[HSE06+BSE] AlBN2 (space group Pmc21): binding energy of the first direct exciton = 0.376 eV, energy of the lowest optically active exciton = 5.667 eV, 589 nm refractive index with excitonic contributions included = 2.202
[DFT-PBEsol] PtHg2Zn3 (space group P4/mmm) (remark: without LO-TO splitting): highest-frequency Γ mode without LO–TO splitting = 173 cm⁻¹
[r²SCAN+D3(BJ)-ATM] 2H-ScCuO2, -2% uniaxial strain along [1-100] (remark: without LO-TO splitting): highest-frequency Γ mode without LO–TO splitting = 754 cm⁻¹
[optPBE-vdW] fergusonite lanthanum orthoniobate (space group C2/c) (remark: doubtful): theoretical Eg (direct) = 4.202 eV [experimental value: band gap = 4.35 eV (monoclinic fergusonite, powder, UV-vis diffuse reflectance)]
[DFT-r2SCAN] monoclinic gallium sesquisulfide (space group Cc): formation energy per atom = -0.84 eV per atom [experimental value: formation enthalpy = -516 kJ/mol (298 K, thermochemical tables)]
[DFT-PBEsol] ZnHfF6 (space group R-3) (remark: without LO-TO splitting): highest-frequency Γ mode without LO–TO splitting = 660 cm⁻¹
[BEEF-vdW] BeCd3Te4 (space group P-43m): mean atomic volume = 33.1 A^3/atom
[LAK] Ca4P2IBr (space group P2/m): mean atomic volume = 29.0 A^3/atom
[DFT-PBEsol] LaRu2As2 (space group I4/mmm): incompressibility = 116 GPa
[DFT-r2SCAN] NbTi2AlB (space group P4/mmm), on the lattice of HfTi2AlB: theoretical Eg = 0.00 eV
[DFT-PBEsol] TaTiN2 (space group P-62m): formation energy per atom = -1.46 eV per atom
[r²SCAN+rVV10] MgZnSi (space group F-43m), on the lattice of MgZnGa: theoretical Eg = 0.00 eV
[DFT (LDA)] ZnLaCoAl2 (space group P4/mmm): mean atomic volume = 18.2 A^3/atom
[evGW0@r²SCAN] double perovskite strontium aluminum niobate: strong-absorption onset (α = 10 μm⁻¹) = 5.892 eV, optical reflectivity at a wavelength of 589 nm = 11.24 %, real refractive index (589 nm) = 2.009, Im(ñ) at 589 nm = 0.000, real refractive index (193 nm) = 3.201, Im(ñ) at 193 nm = 0.887
[DFT-r2SCAN] GaAl2P3 (space group P3m1), -2.4% biaxial strain in the (0001) plane (remark: without LO-TO splitting): highest-frequency Γ mode without LO–TO splitting = 465 cm⁻¹
[DFT-PBEsol] Y4SeS5 (space group P-1): formation energy per atom = -2.09 eV per atom
[DFT-PBEsol] Al4N3P (space group Cm) (remark: without LO-TO splitting): highest-frequency Γ mode without LO–TO splitting = 641 cm⁻¹
[DFT-PBEsol] EuLa2Ga3 (space group P4/mmm): lowest zone-center optical phonon frequency (negative if imaginary) = 59.70 cm⁻¹
[PET-MAD-S 1.6+D3(BJ) (machine-learned potential)] MgCdZn2S4 (space group P-42m) (remark: without LO-TO splitting): highest-frequency Γ mode without LO–TO splitting = 367 cm⁻¹
[DFT-r2SCAN] HfZrV2Ge2 (space group I4mm): lattice constant a = 3.720 Å, unit-cell parameter c = 14.44 Å, density = 8.589 g/cc, mean nearest-neighbour distance = 2.650 Å
[DFT-r2SCAN] Ga6NP5 (space group Pmm2) (remark: without LO-TO splitting): highest-frequency Γ mode without LO–TO splitting = 574 cm⁻¹
[DFT-r2SCAN] Rb2AuCl (space group Cmcm), -1.2% uniaxial strain along [010]: lowest zone-center optical phonon frequency (negative if imaginary) = 23.11 cm⁻¹
[DFT-r2SCAN] V2In (space group I4/mmm), +3% uniaxial strain along [001]: lattice constant a = 3.161 Å, unit-cell parameter c = 9.675 Å, density = 7.446 g/cc, mean nearest-neighbour distance = 2.628 Å, d_min(In–first shell) = 2.920 Å, longest In–neighbour distance in the first coordination sphere = 3.161 Å
[DFT-PBEsol] Ta3Nb2Ag (space group P4/mmm): bulk resistivity at room temperature = 31.4 μΩ·cm